Computed values

Within revTPSS, Ge3Si5C5Sn3 (P3m1) (+2% uniaxial strain along [1-100]) is found to have an electronic DOS in a window of about ±0.4 eV centered on the Fermi energy of 0.159 states/eV per atom. In2AlN2Sb (Imm2) was studied in PET-MAD-S 1.6 (machine-learned potential) (remark: without LO-TO splitting), where its top zone-centre optical mode equals 627 cm-1. Within GGA-PBEsol, MnZn2O3 (Cm) (remark: doubtful) is found to have a highest spin moment of any atom of 4.203 μ_B. A15 V3Ga (Pm-3n) (+2% biaxial strain in the (001) plane) was studied in PET-OMat-S (machine-learned potential), where its volume equals 14 Å³/atom. Measurements on PbSe (Fm-3m) find a band gap of 0.27 eV (powder, diffuse reflectance). PbSe (F-43m) was studied in LDA, where its calculated E_gap equals 0.5 eV. LiCuPbN2 (P-4m2) was studied in GGA-PBEsol, where its lowest ω_opt(Γ) (< 0 if imaginary) equals -35.36 cm-1. Within MACE-MPA-0 (machine-learned potential), Pb2HfNbO6 (P4mm) is found to have an elastic stiffness coefficient c44 of 27.49 GPa. Within GGA-PBEsol, KNaAl2Te4 (I422) (+3% uniaxial strain along [001], other dimensions held) is found to have a lowest ω_opt(Γ) (< 0 if imaginary) of 46.54 cm-1. Mo2Ru3 (P-3m1) (at 2.5 GPa) was studied in GGA-PBEsol, where its volume equals 14 Å³/atom. ScInN2 (P4/nmm) was studied in GGA-PBEsol (remark: doubtful: it includes the strain energy of another functional's geometry), where its ΔHf equals -0.9 eV/atom. CoCrGe2 (P2_1) (-2% uniaxial strain along [001]) was studied in GGA-PBE, where its net magnetization equals 0.2 μB/atom. In the lab, SiC (cubic, F-43m) shows a smallest direct gap of 6.0 eV (300 K). 2H-SiC (P63mc) was studied in WC, where its calculated direct band gap equals 3.880 eV. Experiment gives Al0.4Ga0.6N (alloy, wurtzite, P63mc) a band gap of 4.22 eV (film, 295 K, optical transmission). Ga3Al2N5 (I-4m2) (+1% uniaxial strain along [100]) was studied in PBE+D3(BJ), where its calculated E_gap equals 2.2 eV. Ba2FeMoO6 (P4/mmm) was studied in PW91 (remark: doubtful: it includes the strain energy of another functional's geometry), where its ΔHf equals -2.4 eV/atom. In4PN3 (P-43m) was studied in revPBE+D3(BJ), where its volume equals 18 Å³/atom. Within LAK, Na3In2CoO6 (C2/m) (remark: doubtful) is found to have an orientationally averaged effective hole mass (harmonic average) of 3.903 mₑ. Experiment gives unstrained Se (P3121) a volume of 26.10 Å³/atom (diffraction). Within optB88-vdW, trigonal Se (+0.8% biaxial strain in the (0001) plane) is found to have a volume of 27 Å³/atom. MgZnO2 (Pmn2_1) was studied in PET-OMat-S (machine-learned potential), where its volume equals 12 Å³/atom. Within SCAN, NbMo (Cmmm) is found to have a volume of 17 Å³/atom. Within GGA-PBE, Zr2CN (P4/mmm) (on the lattice of Nb2CN) is found to have an electronic DOS in a window of about ±0.2 eV centered on the Fermi energy of 0.227 states/eV per atom. Experiment gives WN (phase not stated) a formation enthalpy of -24 kJ/mol. WN (P63/mmc) was studied in GGA-PBEsol, where its ΔHf equals 0.0 eV/atom. Within LDA, Sr4As2O (I4/mmm) is found to have a lowest ω_opt(Γ) (< 0 if imaginary) of 66.39 cm-1. Within PBE+U, In6CrSn2O9 (Fm-3m) is found to have a volume of 17 Å³/atom. Y3ScAu4 (Im-3m) was studied in GGA-PBE, where its bulk modulus B0 equals 89 GPa. Within PET-OMat-S (machine-learned potential), Na2HfMoO6 (R3) (+1% uniaxial strain along [1-100]) is found to have an energy difference ΔE with respect to the unstrained lattice of 0.117 meV per atom and a stress along the uniaxial loading direction (positive for tension) of 1.412 GPa. Within GGA-PBE, V2TaMoP4 (P-6m2) is found to have an electronic DOS in a window of about ±0.4 eV centered on the Fermi energy of 0.417 states/eV per atom. Within HSE06@PBE, Mo4SSeTe6 (Pm) (+1.5% uniaxial strain along [010]) is found to have a calculated E_gap of 1.0 eV. Li2Mg2CS (P4mm) was studied in GGA-PBEsol, where its electron band mass equals 0.21 mₑ. When BAs (F-43m) is measured, the smallest direct gap is 4.12 eV (298 K, ellipsometry). cubic BAs (F-43m) was studied in WC, where its calculated direct band gap equals 3.255 eV. Within GGA-PBEsol, PbSrZr2O6 (Amm2) is found to have a ΔHf of -3.0 eV/atom. Measurements on Ga0.75Al0.25As (alloy, F-43m) find a band gap of 1.81 eV (film, 300 K, direct, reflectivity). Within GW (G0W0@PBE), Ga3AlAs4 (P-4m2) (+1% biaxial strain in the (001) plane) is found to have a calculated direct band gap of 1.291 eV. BaAu4Bi2 (R-3m) was studied in GGA-PBE, where its calculated E_gap equals 0.0 eV.